Simulation summary

r2SCAN meta-GGA gives LaPdBi in F-43m, cubic a volume of 27.7 Å³ per atom.
r²SCAN0 gives roquesite (copper indium sulfide) a calculated least direct gap of 2.24 eV. In the lab, CuInS2 (I-42d) shows a band gap of 1.53 eV (chalcopyrite, single crystal, 300 K, spectroscopic ellipsometry).
r²SCAN+D4 gives cobalt difluoride in P4_2/mnm, tetragonal a volume of 11.5 Å³ per atom. In experiments on it, the volume is 11.69 Å³/atom (diffraction).
HSE06 hybrid DFT gives cuprostibite (dicopper antimonide) a lattice constant a of 4.000 Å and a lattice constant c of 6.169 Å. In the lab, Cu2Sb (P4/nmm) shows a = 3.99, c = 6.09 Å (Cu2Sb type).
GGA-PBEsol gives layered perovskite lanthanum dititanate in P2_1, monoclinic a calculated least direct gap of 2.89 eV. Experiment gives La2Ti2O7 (P21) an optical gap of 4.0 eV.
r²SCAN+D3 predicts that sinoite (disilicon dinitride oxide) has an elastic constant C33 of 336 GPa, an elastic constant C44 of 145 GPa and an elastic constant C66 of 78.9 GPa.
r²SCAN0 gives Ba2YCu4O8 in Cmmm a magnetic moment of 0.07 μB per atom.
AM05 predicts that berthierite (FeSb2S4) in Pnma, orthorhombic has a calculated band gap of 0.09 eV.
GGA-PBEsol gives CsCl-type cesium auride a calculated least direct gap of 1.34 eV.
revTPSS predicts that RbCoF3 in Pm-3m has a lattice constant a of 4.137 Å. When it is measured, a = 4.141 Å.
B3LYP predicts that NaCl-type cesium hydride has an elastic constant C33 of 19.4 GPa, an elastic constant C44 of 6.1 GPa and an elastic constant C66 of 6.1 GPa.
optB86b-vdW predicts that CoB in Pnma has a lattice constant a of 5.141 Å, a lattice constant b of 3.060 Å and a lattice constant c of 3.901 Å. As measured, CoB (Pnma) has a = 5.25, b = 3.042, c = 3.956 Å (powder X-ray diffraction, on the paper's own axes).